Simulation summary

crystal  symmetry  system  theory  remark  top zone-centre optical mode [cm⁻¹]  observed
CdPbPAs  #24  -  PBEsol  without LO-TO splitting  286  -
Zn2SeTe  R-3m  -  r2SCAN  without LO-TO splitting  169  -
Ni3C  #167  biaxially strained by +1.2% in the (0001) plane  MACE-MPA-0 (machine-learned potential)  without LO-TO splitting  605  -
Cd2SnO4  #55  -  HSE06  without LO-TO splitting  624  -
In2Al4P5Bi  #156  -  PET-OMAD-S (machine-learned potential)  without LO-TO splitting  440  -
L12 TaRh3  #221  -1.2% uniaxial strain parallel to [001]  PET-OMAD-S (machine-learned potential)  without LO-TO splitting  228  -
AgCOBr  #31  -  rVV10  without LO-TO splitting  2063  -
V2Ni4Al3Ga3  #139  -  MACE-MPA-0 (machine-learned potential)  without LO-TO splitting  306  -
L12 NiPt3  #221  -  r2SCAN  without LO-TO splitting  201  -
La5YAu4Cd2  #107  -  MACE-MPA-0 (machine-learned potential)  without LO-TO splitting  117  -
Ge4AsP3  #107  -  HSE06  without LO-TO splitting  337  -
LaRu2Si2N  I4/mmm  +3% uniaxial strain along [110]  PET-OMat-S (machine-learned potential)  without LO-TO splitting  971  -
Sr2Ca2IBr7  #8  -  PET-OMat-S+D3(BJ) (machine-learned potential)  without LO-TO splitting  211  -
FrKI2  #166  -  PET-MAD-S 1.6+D3(BJ) (machine-learned potential)  without LO-TO splitting  107  -
Li2HgSiSe2Te2  #42  +2.4% shear, axes [010] and [100]  PET-MAD-S 1.6 (machine-learned potential)  without LO-TO splitting  399  -
LuScV2O8  #119  -  CHGNet 0.3.0 (machine-learned potential)  without LO-TO splitting  884  -
Ta2NbWRu2  #65  P = 15 GPa  MACE-MPA-0 (machine-learned potential)  without LO-TO splitting  241  -
RbCl2  C2/m  -  HISS  without LO-TO splitting  508  -
InNbO4  #216  -  WC  without LO-TO splitting  975  InNbO4 (P2/c): highest zone-centre phonon 817 cm⁻¹ (powder, Raman spectroscopy)
Ba2Ag2S2Se  #12  biaxially strained by +3% in the (001) plane  SevenNet-l3i5 (machine-learned potential)  without LO-TO splitting  196  -
In2GaP2Sb  #119  -  r2SCAN  without LO-TO splitting  317  -
Ba3SrNb2O9  P-3m1  +2% uniaxial strain along [11-20]  r2SCAN  without LO-TO splitting  826  -
Al3P2Sb  #8  -  PBEsol  without LO-TO splitting  427  -
Mg3Zn2S3Se2  #160  -2.25% uniaxial strain parallel to [1-100]  r2SCAN  without LO-TO splitting  393  -